Simulation summary

B3PW91 gives CdInAsS (space group R3m, #160) (uniaxially strained by -1.5% along [0001]) a theoretical energy gap of 1.14 eV.

When Cs2Te (Pnma) is measured, the band gap is 3.3 eV. CAM-B3LYP gives Cs2Te (space group Fm-3m) a theoretical energy gap of 4.94 eV.

r2SCAN+rVV10 predicts that Co2Ni3Cu (space group P4/mmm, #123) has a theoretical energy gap of 0.00 eV.

r²SCAN predicts that Sn5CdS6 (space group C2/m, #12) (in the unit cell of Pb5CdS6) has a theoretical energy gap of 0.60 eV.

HSE gives Z-phase TaCrN (space group P4/nmm) a theoretical energy gap of 0.00 eV.

r²SCAN gives Ga2Al4PNAs4 (space group Cm, #8) a theoretical energy gap of 0.72 eV.

In experiments on unstrained ScNbO4 (monoclinic wolframite-type, P2/c), the band gap is 4.8 eV (powder, UV-vis diffuse reflectance). HSEsol predicts that ScNbO4 (scandium niobate) (space group Cmc21, #36) ((001)-plane biaxial strain: +0.8%) has a theoretical energy gap of 4.44 eV.

SCAN predicts that BaCuInSn (space group R3m) (on the lattice of BaPdInSn) has a theoretical energy gap of 0.00 eV.

HSE gives W2VC3 (space group Cm, #8) a theoretical energy gap of 0.00 eV.

HISS predicts that RhZn2Al6 (space group P-62m, #189) has a theoretical energy gap of 0.00 eV.

HSE predicts that LiScAuIn (space group F-43m, #216) has a theoretical energy gap of 0.35 eV.

HISS gives V3Pd4 (space group P6/mmm, #191) a theoretical energy gap of 0.00 eV.